We ran DFT (r2SCAN) on 2H-copper indium oxide and found that its volume per atom is 13.7 Å³/atom. In experiments on CuInO2 (R-3m), the volume is 13.60 Å³/atom (diffraction).